Calculated properties

When calcium aluminum hafnium oxide (CaAl$_2$HfO$_6$) (R32, rhombohedral) (at 12 GPa) is calculated with DFT (PBEsol), the volume is 9 Å³ per atom.
We ran DFT (LDA) on ordered Sc$_{0.5}$In$_{0.5}$N (Cm, monoclinic) and found that its volume is 14 Å³ per atom.
We ran PET-MAD-S 1.6+D3(BJ) (machine-learned potential) on ordered Sb$_2$Se$_{1.5}$S$_{1.5}$ (Pmn2$_1$, orthorhombic) ((010) in-plane biaxial strain of -2.4%) and found that its volume is 26 Å³ per atom.
We ran AM05 on Ti$_3$Ir$_3$GeSi$_2$ (P$\bar{6}$2m, hexagonal) and found that its volume is 15 Å³ per atom.
We ran PET-OMat-S (machine-learned potential) on Li$_2$FeCl$_4$ (lithium iron(II) chloride) (Cmmm, orthorhombic) and found that its volume is 20 Å³ per atom.
We ran MACE-MPA-0 (machine-learned potential) on hcp nickel (P6$_3$/mmc, hexagonal) (uniaxial strain ε = +1.6% along [1$\bar{1}$00]) and found that its volume is 11 Å³ per atom. When unstrained Ni (Fm-3m) is measured, the volume is 10.94 Å³/atom (293 K, diffraction).
We ran DFT (r2SCAN) on ZrSi$_3$O$_8$ (Fmm2, orthorhombic) and found that its volume is 20 Å³ per atom.
When indium gallium aluminum selenide (In$_2$GaAlSe$_6$) (P$\bar{6}$m2, hexagonal) is calculated with PBE+D4, the volume is 24 Å³ per atom.
We ran PET-OMAD-S (machine-learned potential) on skutterudite SrOs$_4$Sb$_{12}$ and found that its volume is 24 Å³ per atom.
We ran DFT (PBE) on K$_2$WCl$_6$ (potassium hexachlorotungstate(IV)) (Fm$\bar{3}$m, cubic) ((001) in-plane biaxial strain of -0.5%) and found that its volume is 28 Å³ per atom.
We ran SevenNet-0 (machine-learned potential) on CoNiGeSi (Pmn2$_1$, orthorhombic) (uniaxial strain ε = +2.4% along [010]) and found that its volume is 13 Å³ per atom.
We ran optB88-vdW on graphite (carbon) (P6$_3$/mmc, hexagonal) and found that its volume is 9 Å³ per atom. Experiment gives it a volume of 8.82 Å³/atom (diffraction).
When YLuZr2O7 (Imma) is calculated with DFT (PBEsol), the volume is 13 Å³ per atom.
We ran PBE+U on BaNi$_2$B$_2$O$_7$ (Cmcm, orthorhombic) and found that its volume is 13 Å³ per atom.
We ran DFT (PBE) on LaLuO$_3$ (lanthanum lutetium oxide) (P3m1, trigonal) and found that its volume is 15 Å³ per atom.
When Cd2SeTe (P3m1) (+0.8% biaxial strain in the (0001) plane) is calculated with PET-OMat-S (machine-learned potential), the volume is 33 Å³ per atom.